{"formula": "WSSe", "case": "neutral Se-site vacancy (VSe) in a sheet, supercell of 36 atoms", "xc": "r2SCAN", "out-of-plane distance between the outermost atoms [Å]": 3.396, "mean outward NN displacement Δr around the defect [Å]": -0.045, "displacement d_max of the most displaced host atom [Å]": 0.146}
{"formula": "PbSn3O4", "sg": "Amm2", "case": "sheet, 2 ML", "xc": "PBE+D3(BJ)", "conduction-band effective mass [m0]": 0.40}
{"formula": "Nb2Cd3Sb3P", "sg": "R3m", "xc": "r2SCAN", "DOS within ~0.4 eV of E_F [states/eV per atom]": 0.627}
{"formula": "elemental rhodium (Rh)", "case": "(111) film, ≈11-Å-thick layer", "xc": "r2SCAN", "DOS within ~0.2 eV of E_F [states/eV per atom]": 1.474}
{"formula": "CoFe", "sg": "R-3m", "case": "(11-20) surface, 3.8 Å film", "xc": "PBE", "surface energy σ [J m-2]": 2.31}
{"formula": "titanium(IV) oxide (TiO2)", "sg": "Pnma", "case": "(001) face, 4.5-Å-thick slab", "xc": "Buckingham (force field)", "surface energy σ [J m-2]": 0.73, "lab value": "TiO2 (rutile, P42/mnm): mean surface energy 2.2 J/m² (anhydrous surface)"}
{"formula": "TaWSe4", "sg": "C2/m", "case": "sheet, 2 ML", "xc": "PBE+D3(BJ)", "DOS within ~0.2 eV of E_F [states/eV per atom]": 0.552}
{"formula": "B1 indium mononitride", "case": "(001) face, 9.3-Å-thick slab", "xc": "PBEsol", "surface energy σ [J m-2]": 0.93}
{"formula": "bismuth thioiodide (BiSI)", "sg": "Pnma", "case": "(010) face, 6.2-Å-thick slab", "xc": "r2SCAN", "EA [eV]": 3.98, "lab value": "BiSI (Pnma): electron affinity 4.3 eV (film, nanostructure, UPS ionisation energy minus optical gap)"}
{"formula": "TaVH", "sg": "Cm", "case": "(010) surface, 4.8 Å film", "xc": "WC", "calculated band-gap energy [eV]": 0.00}
{"formula": "ordered Zr0.5Ti0.5Te2", "sg": "P2/m", "xc": "vdW-DF-cx", "remark": "doubtful: the k-mesh, or the interpolation on it, may be too coarse", "DOS within ~0.2 eV of E_F [states/eV per atom]": 0.337}
{"formula": "ordered Mg0.5Cd0.5S", "sg": "P3m1", "xc": "PET-OMAD-S (machine-learned potential)", "V/N [Å³/atom]": 23.6}
{"formula": "CrFeNiCu", "sg": "P4mm", "case": "(110) surface, 3.4 Å film", "xc": "PBE", "DOS within ~0.2 eV of E_F [states/eV per atom]": 1.103, "spin polarization near the Fermi level [%]": -47.40, "highest spin moment of any atom [μB]": 2.798}
{"formula": "Cu4SeSO10", "sg": "Cm", "xc": "MACE-MPA-0 (machine-learned potential)", "compression modulus [GPa]": 62}
{"formula": "ordered In0.5Ga0.5Se", "sg": "Cm", "case": "sheet, number of layers: 1", "xc": "HSE06@PBE", "calculated smallest valence-to-conduction band gap at the same k-point [eV]": 2.536}
{"formula": "MgZnSSe", "sg": "P3m1", "case": "(11-20) surface, 6.1 Å film", "xc": "SCAN", "remark": "doubtful: it includes the strain energy of another functional's geometry", "surface energy σ [J m-2]": 0.54}
{"formula": "manganese monoantimonide (MnSb)", "case": "(10-10) film, approximately 10 Å thick, with P on the outermost Sb sites", "xc": "LDA", "DOS within ~0.2 eV of E_F [states/eV per atom]": 0.841, "spin polarization near the Fermi level [%]": -13.92, "highest spin moment of any atom [μB]": 3.150}
{"formula": "titanium (Ti)", "sg": "Cmmm", "case": "substitutional Hf (HfTi) (14-fold site), 1-in-36 doping, with +3% equibiaxial strain parallel to (10-10)", "xc": "r2SCAN", "DOS within ~0.4 eV of E_F [states/eV per atom]": 1.028}
{"formula": "Ge6As5P", "case": "sheet", "xc": "PBE", "remark": "doubtful", "IP [eV]": 5.25}
{"formula": "wurtzite aluminium arsenide", "case": "neutral As antisite on the Al site (AsAl), supercell size: 36 atoms, chemical potential limit: Al-rich", "xc": "PET-OMat-S (machine-learned potential)", "E_form [eV]": 3.07}
{"formula": "elemental iron (Fe)", "case": "(0001) film, approximately 10 Å thick, with Co on the outermost Fe sites", "xc": "LDA", "remark": "doubtful", "magnetic moment [μ_B/atom]": 0.74}
{"formula": "1T-platinum(IV) selenide", "xc": "r2SCAN+SOC", "remark": "doubtful: it includes the strain energy of another functional's geometry", "formation energy per atom [eV per atom]": -0.41}
{"formula": "rutile VO2", "sg": "P42/mnm", "case": "(100) surface, 11.3 Å film", "xc": "vdW-DF2", "remark": "doubtful: it includes the strain energy of another functional's geometry", "surface energy σ [J m-2]": 0.72}
{"formula": "Sn7Ge", "sg": "P-43m", "xc": "GFN1-xTB (tight binding)", "Voigt–Reuss–Hill shear modulus [GPa]": 16.98, "aggregate Young's modulus Y (VRH) [GPa]": 46.59, "ΔE_mix vs. Fd-3m Ge and Fd-3m Sn [meV/atom]": -123.3, "isotropic Poisson ratio (VRH)": 0.372, "estimated Vickers hardness (empirical correlation) [GPa]": 2.564, "longitudinal sound velocity v_l (polycrystalline) [km s⁻¹]": 3.807}
{"formula": "TiPI", "sg": "P3m1", "case": "substitutional Se on the P site (SeP), 1 in every 9 substituted", "xc": "PBE+D3(BJ)", "cell length a [Å]": 3.655, "c [Å]": 5.999, "average distance from the dopant site to its 3 nearest neighbors [Å]": 2.549, "volumetric strain based on volume per atom [%]": 1.021}
{"formula": "strontium monosulfide (SrS)", "case": "(001) film, approximately 9 Å thick, with Pb on the outermost Sr sites", "xc": "PBE+D3(BJ)", "EA [eV]": 3.26}
{"formula": "rutile chromium(IV) oxide", "sg": "P4_2/mnm", "case": "neutral Cr-site vacancy (VCr), supercell of 24 atoms", "xc": "vdW-DF2", "DOS within ~0.4 eV of E_F [states/eV per atom]": 0.351, "spin polarization near the Fermi level [%]": 90.53, "net spin magnetic moment per cell [μB]": 10, "highest spin moment of any atom [μB]": 1.905}
{"formula": "KMg3ZnAsO3", "sg": "Amm2", "xc": "SevenNet-0 (machine-learned potential)", "formation energy per atom [eV per atom]": -1.53}
{"formula": "Mg4ZrSnSi2N8", "sg": "P1", "case": "neutral Sn antisite on the Si site (SnSi) (site 2 of 2), supercell of 32 atoms", "xc": "PBE", "mean outward NN displacement Δr around the defect [Å]": 0.263, "displacement d_max of the most displaced host atom [Å]": 0.283}
{"formula": "half-Heusler ScNiSb", "case": "(110) face, 6.4-Å-thick slab", "xc": "PBEsol", "calculated band-gap energy [eV]": 0.00, "lab value": "bulk ScNiSb (F-43m): band gap 0.38 eV (Arrhenius fit of resistivity)"}
{"formula": "TiMoN", "sg": "I-4m2", "case": "(100) surface, 4.2 Å film", "xc": "MACE-MPA-0 (machine-learned potential)", "surface energy σ [J m-2]": 1.92}
{"formula": "TiNbSi4", "sg": "Amm2", "case": "(010) face, 3.5-Å-thick slab", "xc": "PBEsol", "average nearest-neighbor distance [Å]": 2.466, "film thickness (nucleus to nucleus) [Å]": 3.166, "minimum distance between any two atoms [Å]": 2.370}